Simulation summary

KScO$_{2}$ (potassium scandium oxide) in R$\bar{3}$m, (10$\bar{1}$4) facet by band alignment in G0W0 (on r2SCAN's bands) => ionisation potential of the most stable crystal face from one-shot GW 5.59 eV, EA (G0W0) -0.72 eV
Cu2Mo2O7 in P-1 by r2SCAN+U => average volume per atom 12.2 Å³ per atom
CuNi$_{2}$Se$_{6}$ (copper nickel selenide) in Pbca, (001) facet, slab: large by r²SCAN => E$_{ads}$(H) from r2SCAN 0.36 eV, E$_{ads}$ of CO (r2SCAN) -0.75 eV, ΔE(H*) − ΔE(CO*) computed with r2SCAN 1.11 eV
Li$_{3}$ScAl$_{2}$C$_{3}$ (lithium scandium aluminum carbide) in Imm2, (011) facet by r²SCAN (remark: may be polar) => surface energy γ 1.54 J m⁻²
PbZrO$_{4}$ (lead zirconium oxide) in P2/c, (111) facet by r²SCAN => surface energy γ 1.06 J m⁻²
BBe$_{2}$N$_{4}$P in I$\bar{4}$, (110) facet by r²SCAN (remark: may be polar) => surface energy γ 2.88 J m⁻²
Cs$_{2}$Cu$_{2}$S$_{2}$Se$_{2}$Sn in C2/c by r2SCAN+rVV10 => density ρ 4.53 g/cm³, E$_{hull}$ (compound itself excluded from the hull) 27 meV/atom, energy of cohesion 3.57 eV/atom
MgAl$_{2}$SnSb$_{4}$ (magnesium aluminum tin antimonide) in I$\bar{4}$ by G0W0 with spin-orbit coupling => calculated band gap 0.84 eV
LaAc$_{2}$GaN$_{3}$ (lanthanum actinium gallium nitride) in P2$_{1}$ by r²SCAN => bulk modulus B$_{0}$ 100 GPa
Mg$_{4}$ZrN$_{4}$ (magnesium zirconium nitride) in P$\bar{1}$ by r²SCAN => density ρ 3.53 g/cm³, E$_{hull}$ (compound itself excluded from the hull) 115 meV/atom, energy of cohesion 4.63 eV/atom
Ag$_{2}$Br$_{4}$Ge in Cm by a search for surface states (r2SCAN) => calculated energy range of the band gap covered by surface states 0.10 eV, calculated extension of filled surface states into the gap from the valence band edge 0.10 eV, calculated extent of unoccupied surface states into the band gap 0.00 eV
Mg2GeSiN4 in Pc by HSE06 => calculated smallest valence-to-conduction band separation at the same k-point 5.12 eV
Ca$_{5}$Sn$_{2}$As$_{6}$ (calcium tin arsenide) in Pbam by r2SCAN+rVV10 => modulus of elasticity in shear 28 GPa, modulus of elasticity in tension 71 GPa
Ruddlesden-Popper Ba$_{3}$S$_{7}$Zr$_{2}$ in P4$_{2}$/mnm by HSE06 => calculated smallest valence-to-conduction band separation at the same k-point 1.66 eV; vs lab value: band gap = 1.28 eV (single crystal, 295 K, photoluminescence peak)
Ga$_{2}$AlSe$_{3}$ (gallium aluminum selenide) in P$\bar{3}$c1, H$_{\mathrm{i}}$ defect by the study of a defect (r2SCAN+rVV10, against HSE06's band edges) => E$_{form}$ (mid-gap Fermi level, growth conditions favoring the defect) 1.44 eV
α-CaN$_{2}$Si by an estimate of Ce³⁺'s light (PBEsol ΔSCF and a learned potential's force constants, scaled to measurement) => estimated E$_{em}$ (Ce³⁺, 5d→4f) 1.96 eV